First-principles data

| Formula | Space group | System | Method | Remark | Result | measured |
|---|---|---|---|---|---|---|
| trigonal Cl6InMgV | P312 | (11-20) face, 12.6 Å film | r2SCAN | doubtful: the result may have an error that comes from the set-up or the analysis | maximum local spin moment 1.839 μB | - |
| Li2FeSiO4 | Pmn21 | - | r2SCAN | - | maximum local spin moment 3.402 μB | - |
| rhombohedral BaF6V | R-3m | (11-20) face, 3.7 Å film | PBEsol | - | maximum local spin moment 0.810 μB | - |
| Ag2PbMnCl6 | R-3 | - | PBEsol+SOC | - | maximum local spin moment 4.423 μB; largest single-atom μ_orb (magnitude) 0.005 μB | - |
| monoclinic H3ILiN | P21 | neutral V_H defect (site 1 of 3), 24-atom cell | PBE0 | doubtful: differences from other cells or methods may come from unequal k-meshes, smearings or other settings | maximum local spin moment 0.641 μB | - |
| orthorhombic As2FeO | Pmc21 | - | r2SCAN+rVV10 | - | maximum local spin moment 3.182 μB | - |
| rhombohedral Al2As8Ga5In | R3m | neutral V_As defect (site 5 of 8), 48-atom cell | r2SCAN+D3(BJ)-ATM | - | maximum local spin moment 0.148 μB | - |
| tetragonal Cl5Cs2FIr | I4mm | (100) face, 7.1 Å film | HSE03 | - | maximum local spin moment 0.583 μB | - |
| triclinic Se3V2 | P-1 | - | HSE06 | not the ground state | maximum local spin moment 2.063 μB | - |
| SrPdF6 | R-3 | O substituting for F, 1 in 24 | PBEsol | doubtful | maximum local spin moment 0.681 μB | - |
| monoclinic Ga2O7V2 | C2/m | (010) face, 12.8 Å film | r2SCAN+rVV10 | - | maximum local spin moment 0.829 μB | - |
| rhombohedral Cl6MnSnTl2 | R-3 | - | PBEsol | not the ground state | maximum local spin moment 4.371 μB | - |
| rhombohedral Al2PSb | R3m | neutral Al_Sb defect (site 1 of 2), 72-atom cell | HSE06 | - | maximum local spin moment 0.147 μB | - |
| rhombohedral Ni2O6PbPt | R3 | - | HSE06 | - | maximum local spin moment 1.689 μB | - |
| monoclinic GdKO3Pd | C2/m | (100) face, 12.5 Å film | HSEsol | - | maximum local spin moment 6.924 μB | - |
| monoclinic BaCu2Rb9Sb4 | Cm | close pair | LDA | - | maximum local spin moment 0.000 μB | - |
| monoclinic As5GaIn4 | Cm | neutral V_In defect (site 4 of 4), 30-atom cell | AM05 | - | maximum local spin moment 0.186 μB | - |
| hexagonal AmCl3 | P63/m | - | r2SCAN+SOC | - | maximum local spin moment 5.862 μB; largest single-atom μ_orb (magnitude) 1.350 μB | - |
| La2FeAlO6 | I4/m | (100) surface, 5.4 Å film | WC | not the ground state | maximum local spin moment 3.914 μB | - |
| Al5Cu4Rh | - | thin (110)-oriented layer, about 9 Å thick ({310} on the underlying cubic axes), with Co for the outermost Cu | AM05 | doubtful | maximum local spin moment 0.001 μB | - |
| tetragonal Au2Ho | I4/mmm | (100) face, 3.7 Å film | PBEsol+SOC | - | maximum local spin moment 3.343 μB; largest single-atom μ_orb (magnitude) 3.733 μB | - |
| Cd4MnS4Se | I-4 | (100) surface, 13.8 Å film | HISS | - | maximum local spin moment 4.546 μB | - |
| monoclinic Li3O4Ta | P2/c | N_O defect (5-fold site), 1 in 16 | PBEsol | - | maximum local spin moment 0.464 μB | - |
| trigonal BaMnP2Se8 | P-3 | (10-10) face, 15.8 Å film | EV93 | - | maximum local spin moment 3.211 μB | - |
| MnO4Pd | - | nanosheet | PBEsol | - | maximum local spin moment 2.582 μB | - |
| triclinic Ca2Cl2NiO10Te4 | P-1 | - | MS-B86bl | - | maximum local spin moment 1.606 μB | - |
| CuMnBiSe3 | P21/m | (010) surface, 3.9 Å film | PBEsol | not the ground state | maximum local spin moment 4.138 μB | - |
| MgNi3F8 | R-3m | sheet, 1 layer | r2SCAN+rVV10 | - | maximum local spin moment 1.748 μB | - |
| La2BiFeO6 | R3 | - | r2SCAN | doubtful: two programs disagree under PBEsol | maximum local spin moment 4.072 μB | - |
| Tl2MnSnBr6 | R-3 | - | DD-r2SCANH | - | maximum local spin moment 4.545 μB | - |
| monoclinic AsFeO4 | C2 | - | LDA | - | maximum local spin moment 3.991 μB | AsFeO4 (P21/c): ordered moment 4.01 μB (for Fe, 4.2 K, time-of-flight neutron powder diffraction) |
| rhombohedral CrIn2S6Sc | R3 | - | MS-PBEl | - | maximum local spin moment 2.925 μB | - |